DFT results

rev-vdW-DF2 predicts that SnWSe4 (space group P2/m) has a density of 7.137 g/cm³, a mean distance to the nearest neighbour of 2.580 Å, a lattice constant a of 5.799 Å, a lattice constant b of 3.586 Å, a lattice constant c of 6.930 Å and a β of the conventional cell of 93.13 °.
EAM (force field) predicts that FeCo4Ni2Pd (space group Pm) has a shear modulus (Hill average) of 56.45 GPa, a Young's modulus (Hill average) of 151.8 GPa, a Poisson's ratio (Hill average) of 0.345, a longitudinal speed of sound in a polycrystal of 5.103 km/s, a transverse speed of sound in a polycrystal of 2.485 km/s and an elastic Debye temperature of 366.1 K.
OFR2 gives Ti4MnMoNi2 (space group P4/mmm) a formation energy of -0.32 eV/atom.
r2SCAN+rVV10 gives C6H4BCl3N2Se (space group C2/m) (at 1.5 GPa) a theoretical smallest direct gap of 1.582 eV.
DFT-r2SCAN predicts that Al4NAs3 (space group Amm2) (at 4 GPa) has a lattice constant a of 3.720 Å, a lattice constant b of 7.514 Å, a lattice constant c of 10.51 Å, a density of 3.918 g/cm³, a mean distance to the nearest neighbour of 2.162 Å and a shortest distance from Al to its first shell of neighbours of 1.952 Å.
DFT-r2SCAN predicts that MgNiSn2O6 (space group R3) (spin-polarized, FM) has a volume of 11.2 Å³/atom.
HSE12s predicts that HfPtS3Te (space group P3m1) (+4.5% uniaxial strain along [0001]) (remark: doubtful: the result may have an error that comes from the set-up or the analysis) has a reflectance at 589 nm of 43.76 %, a refractive index at 589 nm of 4.378 and an extinction coefficient at 589 nm of 1.488.
SCAN gives CaO2 (space group I4/mmm) (remark: doubtful: it includes the strain energy of another functional's geometry) a formation energy of -2.17 eV/atom. As measured, CaO2 (I4/mmm) has a formation enthalpy of -156.4 kcal/mol, or -2.261 eV/atom (tetragonal, 298 K).
DFT-PBEsol gives Fe10CoPd (space group P-1) a volume of 11.5 Å³/atom.
r2SCAN+rVV10 predicts that SnBiTe3 (space group P2_1/m) has a density of 7.078 g/cm³, a mean distance to the nearest neighbour of 3.019 Å, a lattice constant a of 7.525 Å, a lattice constant b of 4.329 Å, a lattice constant c of 10.61 Å and a β of the conventional cell of 105.3 °.
PET-OMat-S (machine-learned potential) gives WFe5 (space group P-62m) a bulk modulus of 112 GPa.
r2SCAN+rVV10 gives Ba2Mg4Cu2ZnCd (space group P4mm) a formation energy of -0.08 eV/atom.
MS2 predicts that ordered TiGe0.5Si0.5O4 (space group I-4) (remark: doubtful) has a mean electron effective mass of 3.50 m_e.
DFT-r2SCAN gives TlAu2PO4 (space group I-42m) a mean electron effective mass of 0.50 m_e.
EAM (force field) predicts that Co2PdPt2 (space group C2/m) has a bulk modulus of 241 GPa.
DFT-PBEsol gives KBa2O6I (space group R-3) a lowest optical phonon at the zone centre (negative if imaginary) of 54.09 cm⁻¹.
PET-OMat-S (machine-learned potential) gives ZrCo2Zn (space group Fm-3m) a longitudinal speed of sound in a polycrystal of 5.436 km/s, a transverse speed of sound in a polycrystal of 2.922 km/s and an elastic Debye temperature of 406.0 K.
TM predicts that ordered Pd4Te0.5S0.5 (space group P-4) has a density of states within about 0.2 eV of the Fermi level of 0.490 states/eV per atom.
DFT-r2SCAN gives Sc2Pd4ZnIn (space group R-3m) (under biaxial strain of +1.5% in the (11-20) plane) a strain normal to the (11-20) plane of -1.491 %.
PET-OMat-S (machine-learned potential) gives MgCd3Se3Te (space group Amm2) (remark: without LO-TO splitting) a highest zone-center phonon frequency of 243 cm-1.
HSE06+D3 predicts that C10H4N4S4 (space group P2_1/c) (under an applied pressure of 6 GPa) has a mean electron effective mass of 2.70 m_e.
AM05 predicts that ZnCrO2 (space group Cmmm) (remark: doubtful: it includes the strain energy of another functional's geometry) has a formation energy of -1.20 eV/atom.
DFT (LDA) predicts that ordered Ta0.5Nb0.5W3 (space group P4/mmm) (under biaxial strain of +2% in the (001) plane) (remark: doubtful: the k-mesh, or the interpolation on it, may be too coarse) has a density of states within about 0.2 eV of the Fermi level of 0.381 states/eV per atom.
GW (G0W0 from PBE) predicts that B3 MgTe (under biaxial strain of +1% in the (110) plane) has a theoretical band gap of 3.58 eV. As measured, unstrained MgTe (F-43m) has a band gap of 3.5 eV (quoted in the Experimental column of Table 1).
MS1 predicts that CuSiO3 (space group R-3) has a density of states within about 0.2 eV of the Fermi level of 0.554 states/eV per atom, a spin polarisation near the Fermi level of -100 % and a largest spin moment on one atom of 0.693 μB.
PBEsol+DMFT gives Mn5PtCo6 (space group Cmmm) a largest lasting moment of a d shell in the paramagnet of 3.475 μB and a largest instantaneous moment of a d shell of 3.652 μB.
r2SCAN+D3(BJ) predicts that CH4N2Te (space group P2_12_12) (under an applied pressure of 0.5 GPa) (remark: doubtful) has a lattice constant a of 4.351 Å.
DFT-HSE06 gives Sr6FeCoC8 (space group P-1) (lattice fixed to that of Ba6FeCoC8) a net magnetic moment of 0.05 μB/atom.
DFT-r2SCAN predicts that TiAlS3 (space group Pnma) has a density of 3.320 g/cm³, a mean distance to the nearest neighbour of 2.387 Å, a lattice constant a of 6.318 Å, a lattice constant b of 9.093 Å, a lattice constant c of 5.955 Å and a mean distance from the S site to its 4 nearest neighbours of 2.472 Å.
rVV10 gives Pt5Se6Te4 (space group P-3m1) (-0.75% uniaxial strain along [1-100]) a volume of 23.5 Å³/atom.
SevenNet-l3i5 (machine-learned potential) gives ordered Ti2CTe0.5Se0.5 (space group P-6m2) a bulk modulus of 139 GPa.
HISS predicts that Li2HgSiSe4 (space group Fmm2) has a theoretical band gap of 2.62 eV.